Computed values

When CuNiS$_2$ (space group P3m1) is calculated with DFT (PBEsol), the lattice parameter a is 3.588 angstrom and the c-axis length is 16.38 angstrom.

When Bi$_3$SbSeTe$_5$ (space group Cm) is calculated with MACE-MPA-0+D3(BJ) (machine-learned potential), the frequency of the lowest Γ-point optical mode (negative values denote imaginary frequencies) is 38.57 1/cm.

When monoclinic BaBiO$_3$ (space group C2/m) is calculated with DFT (PBE), the average volume per atom is 17 Å³/atom. In the lab, it shows a volume of 16.42 Å³/atom (diffraction).

We ran DFT (PBE) on the (010) face of LiAg$_3$Br$_4$ (space group C2/m) (4.1 Å thick layer) and found that its nearest-neighbor distance averaged over all atoms is 2.464 angstrom, its film thickness measured between the outermost atomic centers is 3.490 angstrom and its minimum atomic pair distance r$_{min}$ is 2.362 angstrom.

We ran PET-OMat-S (machine-learned potential) on the (010) face of GaAlP$_2$ (space group Pmc2$_1$) (6.7 Å thick layer) and found that its surface energy per unit area is 0.6 J/m^2.

We ran r2SCAN meta-GGA on KLiBi2O6 (space group R32) (remark: doubtful) and found that its hole effective mass m$_h$* harmonically averaged over directions is 2.850 mₑ.

When In$_4$GaP$_3$As$_2$ (space group Cm) is calculated with DFT (PBEsol), the lattice parameter a is 7.198 angstrom, the unit-cell parameter b is 4.156 angstrom and the c-axis length is 17.18 angstrom.

When rock-salt TiN (space group Fm-3m) is calculated with DFT (PBEsol), the near-Fermi-level density of states (DOS, window half-width ≈ 0.2 eV) is 0.422 states/eV per atom and the average band velocity magnitude at E$_F$ is 7.058 10⁵ m/s.

When the (0001) face of beta-Sn$_3$N$_4$ (5.2 Å thick layer) is calculated with DFT-LDA, the vacuum work function is 6.0 eV.

When Hg2ZnS2Se (space group P3m1) is calculated with DFT (PBE), the lattice parameter a is 4.151 angstrom, the c-axis length is 10.34 angstrom, the density ρ is 6.559 g/cm³, the nearest-neighbor distance averaged over all atoms is 2.515 angstrom and the minimum atomic pair distance r$_{min}$ is 2.473 angstrom.

When Ru8Ge2BP (space group I4mm) is calculated with optB86b-vdW (remark: doubtful: the cell and its end members may not have kept one structure), the ΔH$_{mix}$ relative to Ru$_4$GeP (P4mm) and Ru$_4$GeB (P4mm) is 6.217 meV atom⁻¹.

When the (010) face of SrSnS$_3$ (space group Pnma) (5.8 Å thick layer) is calculated with PBE0@PBE, the computed min. direct gap is 3.341 eV.